When a (001) slab of NiSi (roughly 8 Å in thickness, outermost Ni sites occupied by Pt) is calculated with DFT-PBEsol, the calculated E$_{gap}$ is 0.00 eV.
We ran DFT-r2SCAN on a (100) slab of ordered Ta$_{0.5}$Nb$_{0.5}$ (~10 Å slab cut parallel to {100} of the cubic parent structure, with Hf occupying the outermost Nb sites) and found that its calculated E$_{gap}$ is 0.00 eV.
When ordered MnSi$_{0.5}$Ge$_{0.5}$(001) surface (space group #4) (4.6 Å thin film) is calculated with DFT-PBE, the calculated E$_{gap}$ is 0.00 eV.
We ran optB88-vdW on the (010) surface of ZrP2 (space group Pnma) (5.3 Å film) (remark: doubtful: the gap is so narrow that the bands may be crossed or inverted) and found that its calculated E$_{gap}$ is 0.06 eV.
We ran DFT-PBE on the (110) surface of CoAl3 (space group P4/mmm) (5.8 Å film) and found that its calculated E$_{gap}$ is 0.00 eV.
When EuCuO2 (space group R-3m) is calculated with DFT-PBE, the calculated E$_{gap}$ is 0.00 eV.
When the (001) surface of rock-salt NaF (space group Fm-3m) (9.0 Å film) is calculated with r2SCAN+D3(BJ), the calculated E$_{gap}$ is 6.71 eV. In experiments on bulk NaF (Fm-3m), the band gap is 12.0 eV (298 K, approximate value).
We ran HSE06@PBE on a free-standing 2D crystal of ordered W$_{0.5}$Mo$_{0.5}$Se$_2$ (space group #51) (3L) and found that its calculated E$_{gap}$ is 1.42 eV. In experiments on W0.5Mo0.5Se2 (monolayer, P63/mmc), the optical gap is 1.63 eV (monolayer, 12 K, photoluminescence).
When ZnMnSe$_2$(11$\bar{2}$0) surface (space group #156) (4.0 Å thin film) is calculated with DFT (LDA), the calculated E$_{gap}$ is 0.97 eV.
We ran HSE06@PBE on a free-standing 2D crystal of HfSSe (space group #156) (3L) and found that its calculated E$_{gap}$ is 1.38 eV.
When PtSnSe$_4$ (space group #74) is calculated with HSE06@PBE, the calculated E$_{gap}$ is 0.94 eV.
We ran PBE0@PBE on ordered Sn$_{0.5}$Si$_{0.5}$O$_2$ (space group #7) and found that its calculated E$_{gap}$ is 5.13 eV.